When Al2 Gd3 P4 (space group C2/c) is calculated with PBE+U, the ΔE_f is -1.0 eV/atom.
We ran HSEsol on zirconium titanate (ZrTiO4) (space group I-4m2) (+3% strain applied along the [001] axis) and found that its calculated energy gap is 3.7 eV. In experiments on unstrained ZrTiO4 (alloy, Pbcn), the band gap is 3.65 eV (diffuse reflectance at room temperature).
We ran MACE-MPA-0 (machine-learned potential) on L12 PdCo3 and found that its modulus of rigidity (Hill average) is 101.2 GPa, its E_VRH is 257.4 GPa, its stiffness matrix element C11 is 282.4 GPa, its stiffness matrix element C12 is 141.2 GPa, its stiffness matrix element C44 is 128.7 GPa and its Poisson's ratio from the Hill-averaged bulk and shear moduli is 0.272.
When B1 potassium fluoride is calculated with PBE+D3(BJ), the V/N is 19 Å3/atom. When KF (Fm-3m) is measured, the volume is 19.11 Å³/atom (diffraction).
We ran rVV10 on W3MoSe2Te6 (space group Pm) (-0.5% biaxial strain in the (001) plane) and found that its density of electronic states g(E) within roughly 0.4 eV on either side of the Fermi level is 0.288 states/eV per atom.
When ZnSc2SiO6 (space group I4/m) is calculated with r2SCAN+D3(BJ), the lowest zone-center optical phonon frequency (negative if imaginary) is -301.6 cm⁻¹.
When Ba2TiSnO6 (space group Fm-3m) is calculated with PBE, the V/N is 14 Å3/atom.
We ran LAK on Hf3ZrS8 (space group P-4m2) and found that its calculated E_g^dir is 1.278 eV.
When 2H-tungsten disulfide is calculated with GW (G₀W₀@PBE), the calculated energy gap is 1.5 eV. When it is measured, the band gap is 1.4 eV (indirect, bulk).
When F12 Li2 Ti1 W1 (space group R-3m) (-3% equibiaxial strain in (0001)) is calculated with PBE+D3(BJ), the V/N is 15 Å3/atom.
When rutile hafnia is calculated with r2SCAN (remark: doubtful: two programs disagree under PBEsol), the mean nearest-neighbour distance is 2.078 Å, the a-axis lattice constant is 4.816 Å and the average of the 6 shortest interatomic distances from the Hf site is 2.080 Å.
When Co1 In3 (space group P42/mnm) (+0.75% equibiaxial strain in (001)) is calculated with PET-OMAD-S (machine-learned potential), the V/N is 20 Å3/atom. Experiment gives unstrained Co1 In3 (P42/mnm) a volume of 20.70 Å³/atom (diffraction).
We ran PBE on Co1 Mn1 Pt1 Ru1 (space group P4mm) (remark: not the ground state) and found that its magnetization M is 1.2 Bohr magnetons per atom.
When Al2 F9 Ga1 (space group P4/mmm) (-0.5% strain applied along the [110] axis) is calculated with SevenNet-l3i5 (machine-learned potential), the V/N is 13 Å3/atom.
When an atomically thin sheet of gallium selenide (GaSe) (+0.75% in-plane biaxial strain) is calculated with r2SCAN, the ionisation energy is 6.0 eV.
When Ag2 Mn1 O4 Si1 (space group P-3m1) is calculated with PBE+D3(BJ), the V/N is 13 Å3/atom.
When Al2 Ba3 Si2 (space group Immm) (+1.5% equibiaxial strain in (100)) is calculated with r2SCAN, the V/N is 32 Å3/atom. In the lab, unstrained Al2 Ba3 Si2 (Immm) shows a volume of 29.86 Å³/atom (diffraction).
When Al1 Ni2 Sb1 Ti2 (space group R3m) (+1.6% equibiaxial strain in (0001)) is calculated with PET-OMat-S (machine-learned potential), the V/N is 17 Å3/atom.
We ran PBE on O8 Ti3 Zr1 (space group Cm) (-1% equibiaxial strain in (100)) (remark: doubtful) and found that its directional harmonic mean hole mass ⟨1/m_h*⟩⁻¹ is 3.871 m_0.
We ran HSE06@PBE on Al1 B2 N2 P1 (space group Cm) (uniaxial [001] strain of -1.5%, laterally clamped) and found that its calculated E_g^dir is 2.919 eV.
When Cs6 Fe1 Mn1 O5 (space group Cm) is calculated with PBE+U, the V/N is 28 Å3/atom.
When Mo2 S5 Se3 W2 (space group Cm) (shear strain of +6.75% between the [001] and [010] directions) is calculated with PBE+D3(BJ), the calculated E_g^dir is 1.343 eV.
When HfZrS4 (space group P-3m1) (+1.6% biaxial strain in the (0001) plane) is calculated with MACE-MPA-0+D3(BJ) (machine-learned potential), the V/N is 22 Å3/atom.
We ran PBEsol on sodium hexafluorophosphate (NaPF6) (space group Fm-3m) (remark: without LO-TO splitting) and found that its ω_max(Γ) is 808 cm⁻¹.